Calculated properties

| Crystal | Symmetry | Case | Method | Remark | Result | experimental value |
|---|---|---|---|---|---|---|
| LiPt | - | (11-20)-oriented film, ≈8 Å thick, Li → Ag substitution at the outermost Li sites | DFT (PBE) | - | work function 4.59 eV | - |
| MgZnW2O8 | P2 | vanadium incorporated on the W sublattice (site 1 of 2), substituted fraction x = 1/8 | DFT (PBE) | doubtful | substitution energy 2.02 eV | - |
| WMo3Se6Te2 | P3m1 | neutral Te-on-Se antisite (Te_Se) (site 3 of 6), calculated in a cell of 36 atoms | r2SCAN meta-GGA | - | calculated widest gap near the Fermi level 0.688 eV; calculated gap between filled and empty levels 0.688 eV | - |
| In3Al2PAs4 | R3m | - | SCAN | doubtful: it includes the strain energy of another functional's geometry | formation energy -0.40 eV/atom | - |
| Cs2O6BrCl | Cm | - | MACE-MPA-0 (machine-learned potential) | - | formation energy -0.90 eV/atom | - |
| (11-20) ScAlCTe surface | R3m | d_slab = 11.4 Å | DFT (PBEsol) | - | ionization energy 4.39 eV | - |
| (010) Ga2AlAs3 surface | Imm2 | d_slab = 18.3 Å | HSE06@PBE | - | calculated band gap 1.58 eV | - |
| GeSb2Se4 | R3m | - | LDA (VWN) | - | calculated smallest direct gap 0.299 eV | - |
| Cs2SnBr2I4 | I4/mmm | - | DFT (PBE) | doubtful | hole mass (harmonic mean over directions) 0.919 m_e | - |
| ScInSi2O7 | C2 | Pb incorporated on the In sublattice (Pb_In), substituted fraction x = 1/4 | DFT (PBE) | doubtful: it includes the strain energy of another functional's geometry | substitution energy 2.10 eV | - |
| Nb6AlGa | Pm-3 | - | DFT-LDA | - | density of states within about 0.4 eV of the Fermi level 1.240 states/eV per atom | - |
| Li4MgZnSiGeO8 | Pm | - | DFT-LDA | - | calculated band gap 3.75 eV | - |
| HfPdSi | Pnma | - | DFT (PBE) | - | lattice constant a 6.614 Å; lattice constant b 3.888 Å; lattice constant c 7.619 Å; density 10.61 g/cm³; mean distance to the nearest neighbour 2.578 Å; shortest distance between two atoms 2.494 Å | a = 6.57, b = 3.874, c = 7.565 Å (diffraction, on the paper's own axes) |
| 1T-SnSSe | - | ultrathin sheet, 2 layers thick | r2SCAN+D3(BJ) | doubtful | ionization energy 6.17 eV | - |
| W3MoS4Te4 | Pm | P incorporated on the S sublattice (P_S) (site 2 of 4), substituted fraction x = 1/8 | r2SCAN meta-GGA | doubtful: it includes the strain energy of another functional's geometry | substitution energy 1.25 eV | - |
| Sc4AlGaN6 | Cmmm | - | DFT (PBEsol) | doubtful: the gap is so narrow that the bands may be inverted | mean electron effective mass 0.21 m_e | - |
| Bi3As5 | R3m | Ge substituting for As (next to 3 Bi), 5% Ge | DFT (PBE) | - | lattice constant a 8.246 Å | - |
| Hg2SeTe | R3m | - | DFT (PBEsol) | - | lattice constant a 4.481 Å; lattice constant c 21.93 Å | - |
| (110) SrCaTe2 surface | P4/mmm | d_slab = 9.7 Å | PBEsol+D3(BJ) | - | surface energy 0.63 J/m2 | - |
| delafossite LaCuO2 | R-3m | (10-10) surface, 6.7 Å film | HSE06 hybrid DFT | - | electron affinity 3.80 eV | - |
| LiGaSe2 | R3m | neutral Ga vacancy, 28-atom cell | DFT (PBE) | doubtful | largest spin moment on one atom 0.644 μB | - |
| (11-20) GaAlN2 surface | P3m1 | d_slab = 6.3 Å | DFT (PBE) | - | ionization energy 5.85 eV | - |
| Cs3KCl4 | Pm-3m | - | DFT (PBE) | - | formation energy -1.99 eV/atom | - |
| K4ZnAsP | R3m | Al incorporated on the Zn sublattice (Al_Zn), substituted fraction x = 1/4 | SevenNet-l3i5 (machine-learned potential) | - | substitution energy 0.31 eV | - |
| MgIr2Si | Fm-3m | neutral Si-on-Ir antisite (Si_Ir), calculated in a cell of 32 atoms | revTPSS | - | density of states within about 0.4 eV of the Fermi level 0.277 states/eV per atom | - |
| MnPSe3 | R-3 | ultrathin sheet, 1L | DFT-LDA | not the ground state | work function 4.84 eV | - |
| Ge3Si3N8 | Pm | - | HSE06@PBE | - | calculated band gap 4.86 eV | - |
| (10-10) SiC surface | P63/mmc | d_slab = 9.9 Å | DFT-LDA | - | calculated band gap 0.00 eV | bulk SiC (α, P63mc): band gap 3.0 eV (300 K) |
| Hf2SSe2Te | Pm | - | PBE+D3(BJ) | - | density of states within about 0.4 eV of the Fermi level 0.143 states/eV per atom | - |
| (010) AgBiS surface | Pnma | d_slab = 6.6 Å | DFT (PBEsol) | - | calculated band gap 0.49 eV | - |
| (110) CsRbPt3S4 surface | Fmm2 | d_slab = 5.5 Å | DFT (PBEsol) | - | calculated band gap 0.30 eV | - |
| Zn4Se2STe | Pmm2 | - | DFT (PBE) | doubtful | hole mass (harmonic mean over directions) 0.458 m_e | - |